DFT results

Formula, Symmetry, Case, Theory, Remark, Result, experiment
SiSe2, "P2_1/c, monoclinic", -, DFT-LDA, -, calculated energy band gap 2.1 eV, SiSe2 (phase not stated): band gap = 2.4 eV
La3CuPbS7, P63, -, r²SCAN, -, directionally averaged hole effective mass (harmonic mean) 1.328 m₀; VRH shear modulus G 20.94 GPa; polycrystalline Young's modulus (Hill) 54.99 GPa; c11 100.3 GPa; c12 33.22 GPa, -
HgZnSSe, "P6_3mc, hexagonal", -, GGA-PBEsol, doubtful: the gap is so narrow that the bands may be inverted, electron effective mass 0.03 m₀, -
Sr2VInAl2S8, "P-42m, tetragonal", -, GGA-PBEsol, -, formation energy from the elements -1.3 eV per atom, -
Zr2Cu3Ga, "Fmmm, orthorhombic", -, MACE-MPA-0 (machine-learned potential), -, atomic volume 16 A^3/atom, -
AuCl3, "P2_1/c, monoclinic", -, rev-vdW-DF2, -, atomic volume 26 A^3/atom, volume = 26.81 Å³/atom (diffraction)
In3AlSb4, "Pc, monoclinic", -, HSE, -, mass density 5.323 g/cm³; mean nearest-neighbour distance 2.748 Å; a-axis lattice constant 7.893 Å; lattice parameter b 9.119 Å; unit-cell parameter c 7.891 Å; angle β between the conventional lattice vectors a and c 109.4 °, -
Al2TeO6, P-31m, -, GGA-PBEsol, -, bulk elastic modulus 235 GPa, -
FeCoSi, "Pnma, orthorhombic", at 10 GPa, r²SCAN, doubtful, atomic volume 10 A^3/atom, -
MnMo, "P4/nmm, tetragonal", on the lattice of MnCr, BEEF-vdW, -, net spin moment 0.5 μB/atom, -
WTiSn2Se8, "C2/m, monoclinic", -, GGA-PBEsol, -, formation energy from the elements -0.5 eV per atom, -
TiAgGa, P63/mmc, -, GGA-PBEsol, -, atomic volume 16 A^3/atom, -
W6SnPb, "Pm-3, cubic", -, r²SCAN+rVV10, -, calculated energy band gap 0.0 eV, -
TiHgS2, "R-3m, rhombohedral", -, GGA-PBEsol, -, electronic density of states near the Fermi level (within about 0.2 eV) 0.247 states/eV per atom; mean magnitude of the group velocity on the Fermi surface 3.341 10⁵ m/s, -
ScGaAl2N4, "C2/m, monoclinic", -, r²SCAN, -, electron effective mass 0.52 m₀, -
Mn4AlC2As, "P-6m2, hexagonal", spins ferromagnetic, GAM, doubtful: it relaxed to a cell whose proportions differ from the given one's by over 8%, electronic density of states near the Fermi level (within about 0.2 eV) 0.500 states/eV per atom; spin polarization near the Fermi level -44.50 %; maximum site-projected spin moment 2.746 Bohr magnetons, -
Nb3MoC4, "R-3m, rhombohedral", -, GGA-PBEsol, -, lowest zone-center optical phonon frequency (negative if imaginary) 92.64 cm-1, -
Ta5W4Al, P4/mmm, -, HSE, without LO-TO splitting, maximum zone-center phonon frequency (no LO-TO splitting) 321 cm-1, -
AlIn, "Pmmn, orthorhombic", -, WC, "doubtful: the k-mesh, or the interpolation on it, may be too coarse", electronic density of states near the Fermi level (within about 0.4 eV) 0.436 states/eV per atom, -
W2Ru5Ni, "Amm2, orthorhombic", -1% biaxial strain in the (001) plane, MS-B86bl, -, electronic density of states near the Fermi level (within about 0.2 eV) 0.609 states/eV per atom, -
Cu5Co3PtNi, "P4mm, tetragonal", -, GGA-PBEsol, -, formation energy from the elements 0.1 eV per atom, -
TaNbS4, "P-6m2, hexagonal", -, DFT-LDA, doubtful: it includes the strain energy of another functional's geometry, formation energy from the elements -1.2 eV per atom, -
Li3CeSb2, "P-3m1, trigonal", +2.4% shear strain between [11-20] and [1-100], WC, -, calculated energy band gap 0.0 eV, -
Ba3SrO4, Cmmm, -, HSE, -, formation energy from the elements -2.6 eV per atom, -